At the PET-OMat, harmonic, on a structure that the potential relaxed and DFT didn't level, tungsten oxytetrachloride (I4, no. 79) (remark: without LO-TO splitting) shows a highest-frequency Γ mode without LO–TO splitting of 558 cm-1.

At the LAK level, KBiSe2 (R-3m) shows a mean atomic volume of 31.5 Å³ per atom. When it is measured, the volume is 30.22 Å³/atom (298 K, diffraction).

At the PBE0 level, X2 phase yttrium orthosilicate (remark: of the electrons alone, at long wavelengths) shows a refractive index n of 1.77 and a Δn of 0.0215. Measurements on it find a refractive index of 1.8 (at 420 nm, at emission peak wavelength).

At the r²SCAN+D3 level, monazite-type samarium phosphate shows an electronic dielectric constant of 3.32.

According to PBE, silver aluminum telluride (I4̄2d, no. 122) has an E_form of -0.36 eV atom⁻¹.

At the revTPSS level, NdScO3 (Pnma) shows an E_form of -3.55 eV atom⁻¹.

According to HISS, C12A7 (I4̄, no. 82) (single point on the r2SCAN geometry) has a computed direct gap E_g^dir of 3.78 eV. Measurements on Ca12Al14O33 (C12A7, I-43d) find a band gap of 7.0 eV.

At the r²SCANh level, FeB-type MnB (Pnma) shows a mean atomic volume of 8.4 Å³ per atom. In the lab, MnB (Pnma) shows a volume of 8.58 Å³/atom (diffraction).

At the HLE17 level, NaCl-type neodymium nitride (single point on the r2SCAN geometry) (remark: 4f levels left out) shows a computed bandgap energy of 0.33 eV.

At the r²SCAN+D4 level, CeWO₄Cl (Pc, no. 7) shows a Ce spin moment of 0.94 μ_B.

According to r²SCAN, fcc calcium (Fm3̄m, no. 225) has a shear modulus (isotropic average) of 8.99 GPa, an aggregate Young's modulus of 23.1 GPa, an isotropic transverse contraction ratio of 0.283, an elastic stiffness constant C11 of 22.5 GPa, an elastic stiffness constant C12 of 15.3 GPa and an elastic stiffness constant C13 of 15.3 GPa. As measured, Ca (Fm-3m) has a shear modulus of 7.9 GPa (α (A1), 298 K), a Young's modulus of 19.52 GPa (fcc (A1), 348 K), a Poisson's ratio of 0.31 (polycrystal, 295 K), a C11 of 27 GPa and a C12 of 18.22 GPa (inelastic neutron scattering).

At the PBE0 level, rubidium tetrachlorocuprate (Cmce, no. 64) shows a computed direct gap E_g^dir of 3.98 eV.

According to PBE, TmPt2 (Fd-3m) has a cell length a of 7.643 Å. Measurements on it find a = 7.556 Å (diffraction).

At the revPBE level, beryllium hexaaluminate (P2₁/c, no. 14) shows a mean atomic volume of 9.1 Å³ per atom.

At the HSE06 level, Ruddlesden–Popper Sr3Ti2O7 (I4/mmm) (on the r2SCAN structure) shows a computed direct gap E_g^dir of 3.73 eV.

At the r²SCAN+D3 level, filled skutterudite LaRu₄P₁₂ shows an E_form of -0.81 eV atom⁻¹.